With MACE-MPA-0 (machine-learned potential), we obtain for Rh2In3 (P-3m1) (remark: without LO-TO splitting) a highest zone-center phonon frequency of 175 cm⁻¹.
Calculations on NaLi5H4At2 (C222) with DFT-r2SCAN yield a mean distance from Li to its 2 nearest neighbours of 2.130 Å.
With DFT-r2SCAN, we obtain for TiCoBi (F-43m) a formation energy of -0.3 eV per atom.
With SevenNet-l3i5 (machine-learned potential), we obtain for KIBr2 (P63/mmc) a formation energy of -1.1 eV per atom.
With DFT (LDA), we obtain for CdGeP2 (I-42d) (using the CdGeAs2 cell parameters) a theoretical smallest direct gap of 0.162 eV. As measured, unstrained CdGeP2 (I-42d) has a band gap of 1.8 eV.
With DFT-PBEsol, we obtain for Ra2Cu4AsP3 (Amm2) a theoretical band gap of 0.0 eV.
With HISS, we obtain for Re3N (P-6m2) (remark: without LO-TO splitting) a highest zone-center phonon frequency of 583 cm⁻¹.
With HSEsol, we obtain for CaAl2B2O7 (R32) (P = 8 GPa) a theoretical band gap of 6.6 eV.
Calculations on AlB4N3P2 (R3m) with PET-OMAD-S (machine-learned potential) yield a bulk modulus of 214 GPa.
With rVV10, we obtain for NbS2IBr (P-1) (remark: without LO-TO splitting) a highest zone-center phonon frequency of 549 cm⁻¹.
Calculations on Mg2CuGaS4 (I-42m) with DFT-r2SCAN yield a shear modulus (Hill average) of 26.71 GPa, a Young's modulus (Hill average) of 71.17 GPa, an elastic constant C11 of 89.85 GPa, an elastic constant C12 of 60.33 GPa and an elastic constant C13 of 59.91 GPa.
With SevenNet-l3i5 (machine-learned potential), we obtain for CaAu4ZnIn (I-4m2) a bulk modulus of 85 GPa.
Calculations on Cd3HgSSe3 (Amm2) with SG4 yield a volume of 28 Å³ per atom.
Calculations on MgScZr (P4/nmm) with DFT-r2SCAN yield a density of states within about 0.2 eV of the Fermi level of 0.837 states/eV per atom, a Drude plasma energy (mean over directions) of 3.321 eV, a Drude plasma energy (in the basal plane) of 3.841 eV, a Drude plasma energy (along c) of 1.892 eV, a resistivity times mean free path, ρλ (mean over directions) of 18.27 10⁻¹⁶ Ω m² and a resistivity times mean free path, ρλ (in the basal plane) of 13.80 10⁻¹⁶ Ω m².
Calculations on Sr2SeH2 (I4/mmm) ([110]–[001] shear strain: +6.75%) with DFT-PBEsol yield an energy relative to the unstrained cell of 5.301 meV/atom and a shear stress of 1.335 GPa.
Calculations on AgCuAl2O4 (P-6m2) (ε_biax = -3.6% in the (0001) plane) with DFT-r2SCAN yield a strain normal to the (0001) plane of 0.998 %.
Calculations on CrAlCl6 (R-3) with DFT-r2SCAN yield a volume of 21 Å³ per atom.
Calculations on BaAgSn3 (I4mm) with DFT-r2SCAN (remark: without LO-TO splitting) yield a highest zone-center phonon frequency of 158 cm⁻¹.
Calculations on RuWCN (Amm2) with PBEsol+DMFT yield a largest lasting moment of a d shell in the paramagnet of 0.143 μB, a largest instantaneous moment of a d shell of 1.615 μB and a mass enhancement of the quasiparticles of 1.137.
Calculations on K2Be2PAs (P-6m2) with N12 yield a mean electron effective mass of 0.44 electron masses.
With DFT-r2SCAN, we obtain for SnSi4C5 (I-4) a lattice constant a of 7.083 Å, a lattice constant c of 4.496 Å, a density of 4.287 g/cm³ and a mean distance to the nearest neighbour of 1.913 Å.
With HISS+SOC, we obtain for Ba3Y4O9 (R3) a theoretical band gap of 5.5 eV. In the lab, it shows a band gap of 5.59 eV (powder, diffuse reflectance).
With rev-vdW-DF2, we obtain for L12 Pt3In (Pm-3m) (+1.5% uniaxial strain along [111]) a theoretical band gap of 0.0 eV. Experimentally, unstrained Pt3In (Cu3Au type, Pm-3m) has a band gap of 0 eV (a metal, no gap).
Calculations on CoPt2Ni (P2/m) (ε_biax = -1.2% in the (001) plane) with DFT-r2SCAN yield a density of states within about 0.2 eV of the Fermi level of 0.607 states/eV per atom, a mean Fermi velocity of 4.503 10⁵ m/s, a spin polarisation near the Fermi level of -45.55 %, a largest spin moment on one atom of 2.104 μB, an energy relative to the unstrained cell of 5.783 meV/atom and a mean in-plane stress, positive in tension of -5.796 GPa.
With DD-PBE0, we obtain for BaSrCaAs2 (Cmc21) a theoretical band gap of 1.8 eV.
With DFT-PBEsol, we obtain for AlInN2 (P-4m2) a bulk modulus of 166 GPa.
Calculations on Cu3Ga3SiSe8 (P-4) with RS-DDH yield a theoretical band gap of 1.8 eV.
Calculations on HfZrTiS6 (P3m1) with rVV10 yield a volume of 22 Å³ per atom.
Calculations on Zn3PI3 (Pm) with DFT-PBEsol yield a volume of 29 Å³ per atom.
With DFT-HSE06, we obtain for BaSr2S3 (Immm) a lowest optical phonon at the zone centre (negative if imaginary) of 84.89 cm⁻¹.
With DFT (LDA), we obtain for In2Al3As2Sb3 (Imm2) a mean electron effective mass of 0.04 electron masses.
With PBEsol+SOC, we obtain for Fe3Se4 (Fd-3m) (remark: not the ground state) a density of states within about 0.4 eV of the Fermi level of 1.248 states/eV per atom, a largest spin moment on one atom of 1.472 μB and a largest orbital moment on one atom, in size of 0.101 μB. Measurements on Fe3Se4 (monoclinic Cr3S4 type, C2/m) find an ordered moment of 2.89 μB (powder, for Fe, 4.2 K, neutron diffraction).